First-principles data

We ran r²SCAN on MnP (manganese monophosphide) in #194 (remark: not the ground state) and found that its volume is 14.0 Å3/atom. Experimentally, MnP (Pnma) has a volume of 12.34 Å³/atom (diffraction).
We ran GGA-PBE on Sc3In2Al3N8 in Cm and found that its volume is 10.9 Å3/atom.
When GdCrB3C in #55 is calculated with PBE+U, the volume is 9.6 Å3/atom.
We ran PET-OMAD-S (machine-learned potential) on TiNiSi2 in #123 (under biaxial strain of +0.75% in the (110) plane) and found that its volume is 12.5 Å3/atom.
We ran LDA on ordered Al0.5Sc0.25In0.25N in #10 and found that its volume is 9.9 Å3/atom.
When Ba4Ti3O10 in #64 (P = 6 GPa) is calculated with GGA-PBEsol, the volume is 13.1 Å3/atom.
When MgReSbBi in #139 (P = 1 GPa) is calculated with PET-OMAD-S (machine-learned potential), the volume is 21.6 Å3/atom.
When AuSbSSe in #38 (P = 2 GPa) is calculated with CHGNet 0.3.0 (machine-learned potential), the volume is 21.7 Å3/atom.
When Ni4Al2BiSb in #6 (uniaxial strain ε = +0.5% along [001]) is calculated with AM05, the volume is 14.7 Å3/atom.
When GaAlAsSb in P3m1 (+2.4% uniaxial strain along [1-100]) is calculated with GGA-PBE, the volume is 27.4 Å3/atom.
When WMoGe2Si2 in C2/m (-0.75% biaxial strain in the (010) plane) is calculated with GGA-PBEsol, the volume is 14.0 Å3/atom.
When WIrO4 in #187 is calculated with vdW-DF-C09, the volume is 11.5 Å3/atom.
When K2PdC2 in #164 is calculated with LDA, the volume is 22.1 Å3/atom.
We ran GGA-PBEsol on TaWN2 in #156 (under biaxial strain of +1.6% in the (0001) plane) and found that its volume is 12.5 Å3/atom.
When ZnCdGaAl3O8 in R3m (-1.5% biaxial strain in the (0001) plane) is calculated with r²SCAN, the volume is 10.0 Å3/atom.
When ordered Mg0.5Hg1.5GeSe4 in #5 is calculated with GGA-PBE, the volume is 27.9 Å3/atom.
We ran PET-OMat-S (machine-learned potential) on ordered NiGe0.25Si0.75 in #146 (under biaxial strain of -2.4% in the (0001) plane) and found that its volume is 11.7 Å3/atom.
We ran PET-MAD-S 1.6 (machine-learned potential) on ordered Ba0.5Ca0.5TiO3 in #38 and found that its volume is 12.2 Å3/atom.
When VTi3Si8 in #25 is calculated with PET-OMAD-S (machine-learned potential), the volume is 13.6 Å3/atom.
When NiCu in #187 is calculated with PET-OMat-S (machine-learned potential), the volume is 11.2 Å3/atom.
We ran LDA on Hf2PtNiSi4 in #6 and found that its volume is 15.3 Å3/atom.
We ran PBE+U on Gd2CuGe2O8 in #8 and found that its volume is 12.8 Å3/atom.
We ran GGA-PBE on Nb4AlN5 in #12 and found that its volume is 10.4 Å3/atom.
When Ti2W3CN4 in #156 (under biaxial strain of -1% in the (0001) plane) is calculated with GGA-PBEsol, the volume is 9.7 Å3/atom.